Li5Pd4Pt (P-6m2)
functional: r²SCAN, harmonic
lowest optical phonon at Γ (negative if imaginary) by r2SCAN: 24 cm⁻¹
highest phonon at Γ without the LO shift by r2SCAN: 447 cm⁻¹
lowest phonon among the waves that double the cell (negative if imaginary) by r2SCAN: 12 cm⁻¹
most imaginary phonon (negative, or 0 if there is none) by r2SCAN: 0 cm⁻¹
top of the phonon spectrum by r2SCAN: 463 cm⁻¹
mean phonon frequency by r2SCAN: 233 cm⁻¹

NaBaMgGaSe4 (I-4)
functional: r²SCAN, harmonic
lowest optical phonon at Γ (negative if imaginary) by r2SCAN: 72 cm⁻¹
highest phonon at Γ without the LO shift by r2SCAN: 297 cm⁻¹
lowest phonon among the waves that double the cell (negative if imaginary) by r2SCAN: 37 cm⁻¹
most imaginary phonon (negative, or 0 if there is none) by r2SCAN: 0 cm⁻¹
top of the phonon spectrum by r2SCAN: 326 cm⁻¹
mean phonon frequency by r2SCAN: 146 cm⁻¹

monazite-type CaSO4 (P21/c)
functional: r²SCAN+rVV10, harmonic
lowest optical phonon at Γ (negative if imaginary) by r2SCAN: 57 cm⁻¹
highest phonon at Γ without the LO shift by r2SCAN: 1244 cm⁻¹
lowest phonon among the waves that double the cell (negative if imaginary) by r2SCAN: 42 cm⁻¹
most imaginary phonon (negative, or 0 if there is none) by r2SCAN: 0 cm⁻¹
top of the phonon spectrum by r2SCAN: 1275 cm⁻¹
mean phonon frequency by r2SCAN: 490 cm⁻¹
lab value: CaSO4 (Cmcm): highest zone-centre phonon = 1160 cm⁻¹ (Raman)

SrLu3AlSiO9 (P21/c)
functional: r²SCAN, harmonic
lowest optical phonon at Γ (negative if imaginary) by r2SCAN: 52 cm⁻¹
highest phonon at Γ without the LO shift by r2SCAN: 1009 cm⁻¹
lowest phonon among the waves that double the cell (negative if imaginary) by r2SCAN: 41 cm⁻¹
most imaginary phonon (negative, or 0 if there is none) by r2SCAN: 0 cm⁻¹
top of the phonon spectrum by r2SCAN: 1024 cm⁻¹
mean phonon frequency by r2SCAN: 382 cm⁻¹

Rb2LiAlF6 (Fm-3m), element: Li
functional: r²SCAN, harmonic
lowest optical phonon at Γ (negative if imaginary) by r2SCAN: 117 cm⁻¹
highest phonon at Γ without the LO shift by r2SCAN: 544 cm⁻¹
lowest phonon among the waves that double the cell (negative if imaginary) by r2SCAN: 7 cm⁻¹
most imaginary phonon (negative, or 0 if there is none) by r2SCAN: -25 cm⁻¹
top of the phonon spectrum by r2SCAN: 618 cm⁻¹

Be3In2Te4 (I-4m2)
functional: r²SCAN, harmonic
lowest optical phonon at Γ (negative if imaginary) by r2SCAN: 42 cm⁻¹
highest phonon at Γ without the LO shift by r2SCAN: 513 cm⁻¹
lowest phonon among the waves that double the cell (negative if imaginary) by r2SCAN: 19 cm⁻¹
most imaginary phonon (negative, or 0 if there is none) by r2SCAN: 0 cm⁻¹
highest phonon by r2SCAN: 513 cm⁻¹
mean phonon frequency by r2SCAN: 208 cm⁻¹

In4AsSe (P-3m1)
functional: r²SCAN+rVV10, harmonic
lowest optical phonon at Γ (negative if imaginary) by r2SCAN: 59 cm⁻¹
highest phonon at Γ without the LO shift by r2SCAN: 150 cm⁻¹
lowest phonon among the waves that double the cell (negative if imaginary) by r2SCAN: 32 cm⁻¹
most imaginary phonon (negative, or 0 if there is none) by r2SCAN: 0 cm⁻¹
top of the phonon spectrum by r2SCAN: 173 cm⁻¹
mean phonon frequency by r2SCAN: 94 cm⁻¹

LiBiS2 (R-3m)
functional: r²SCAN, harmonic
lowest optical phonon at Γ (negative if imaginary) by r2SCAN: 56 cm⁻¹
highest phonon at Γ without the LO shift by r2SCAN: 268 cm⁻¹
lowest phonon among the waves that double the cell (negative if imaginary) by r2SCAN: 34 cm⁻¹
most imaginary phonon (negative, or 0 if there is none) by r2SCAN: 0 cm⁻¹
top of the phonon spectrum by r2SCAN: 334 cm⁻¹
mean phonon frequency by r2SCAN: 154 cm⁻¹

K2ThCl6 (P-62m)
functional: r²SCAN+rVV10, harmonic
lowest optical phonon at Γ (negative if imaginary) by r2SCAN: 64 cm⁻¹
highest phonon at Γ without the LO shift by r2SCAN: 266 cm⁻¹
lowest phonon among the waves that double the cell (negative if imaginary) by r2SCAN: 32 cm⁻¹
most imaginary phonon (negative, or 0 if there is none) by r2SCAN: 0 cm⁻¹
top of the phonon spectrum by r2SCAN: 270 cm⁻¹
mean phonon frequency by r2SCAN: 148 cm⁻¹

CaRhIr (Cmcm)
functional: r²SCAN, harmonic
lowest optical phonon at Γ (negative if imaginary) by r2SCAN: 65 cm⁻¹
highest phonon at Γ without the LO shift by r2SCAN: 248 cm⁻¹
lowest phonon among the waves that double the cell (negative if imaginary) by r2SCAN: 40 cm⁻¹
most imaginary phonon (negative, or 0 if there is none) by r2SCAN: 0 cm⁻¹
top of the phonon spectrum by r2SCAN: 253 cm⁻¹
mean phonon frequency by r2SCAN: 154 cm⁻¹

Cs2Sn2Te3 (I213)
functional: r²SCAN, harmonic
lowest optical phonon at Γ (negative if imaginary) by r2SCAN: 22 cm⁻¹
highest phonon at Γ without the LO shift by r2SCAN: 152 cm⁻¹
lowest phonon among the waves that double the cell (negative if imaginary) by r2SCAN: -4 cm⁻¹
top of the phonon spectrum by r2SCAN: 156 cm⁻¹

Sm2BeO4 (Pna21)
functional: r²SCAN, harmonic
lowest optical phonon at Γ (negative if imaginary) by r2SCAN: 44 cm⁻¹
highest phonon at Γ without the LO shift by r2SCAN: 912 cm⁻¹
lowest phonon among the waves that double the cell (negative if imaginary) by r2SCAN: 33 cm⁻¹
most imaginary phonon (negative, or 0 if there is none) by r2SCAN: 0 cm⁻¹
top of the phonon spectrum by r2SCAN: 928 cm⁻¹
mean phonon frequency by r2SCAN: 378 cm⁻¹